Cu1 N3 (I41/a) was studied in HSEsol, where its calculated E_gap equals 3.05 eV. In experiments on it, the band gap is 4.17 eV. Within PBE+U, rutile MnF2 is found to have a C33 of 149 GPa, a C44 of 27.0 GPa and a C66 of 62.5 GPa. In the lab, it shows a C33 of 165.3 GPa (295 K, average of earlier room-temperature measurements), a C44 of 30.9 GPa (rutile, single crystal, resonance frequency) and a C66 of 69.7 GPa (295 K, average of earlier room-temperature measurements).